| formula | symmetry | functional | V/N [Å³/atom] | measured |
|---|---|---|---|---|
| ReSTe | F-43m, #216 | PET-OMAD-S+D3(BJ) (machine-learned potential) | 20.1 | volume 21.11 Å³/atom (296 K, diffraction) |